First-principles data

Formula & Symmetry & Case & Theory & Remark & Result & lab value \\
\hline
Sc₃SbTe₂ & #71 & - & PET-OMAD-S (machine-learned potential) & - & lowest optical phonon frequency at Γ (imaginary shown as negative) 52.62 cm⁻¹ & - \\
Hf4AlSnC2 & P-6m2 & - & SCAN+rVV10 & - & electronic DOS in a window of about ±0.2 eV centered on the Fermi energy 0.294 states/eV per atom & - \\
Ba₂Nb₂O₇ & #12 & at a pressure of 12 GPa & SevenNet-l3i5 (machine-learned potential) & without LO-TO splitting & ω_max(Γ) 832 cm⁻¹ & - \\
SrCaPt₃Zn & #160 & - & revTPSS & doubtful: it includes the strain energy of another functional's geometry & ΔH_mix relative to Ca₂Pt₃Zn (R3̄m) and Sr₂Pt₃Zn (R3̄m) 7.240 meV per atom & - \\
ordered GaSb₀.₇₅P₀.₂₅ & #215 & - & PBEsol & - & electronic DOS in a window of about ±0.2 eV centered on the Fermi energy 0.034 states/eV per atom & - \\
Au₃In & #139 & - & PBEsol & - & V/N 17.9 Å^3/atom & Au3In (Pmmn): volume = 17.98 Å³/atom (diffraction) \\
CaAuSb & #186 & uniaxial strain ε = -1.2% along [11̄00] & r2SCAN & without LO-TO splitting & ω_max(Γ) 211 cm⁻¹ & - \\
KCd₂InTeSe₃ & #8 & - & HSE06 & - & formation energy per atom -0.78 eV per atom & - \\
RbNaNb₂O₆ & #6 & - & PBEsol & doubtful: it relaxed to a cell whose proportions differ from the given one's by over 8% & V/N 12.9 Å^3/atom & - \\
K2Mg2SbP & P21/m & 2 + 2 superlattice & r2SCAN & - & formation energy per atom -0.76 eV per atom & - \\
MgCN₂ & #166 & uniaxial strain ε = +3% along [0001] & HSE06+BSE & - & electron–hole binding energy of the lowest direct excitonic state 1.743 eV; n(589 nm) with excitonic effects 1.923 & - \\
CsScTe₂ & #166 & - & LDA & - & electron effective mass m* 0.46 m_0 & - \\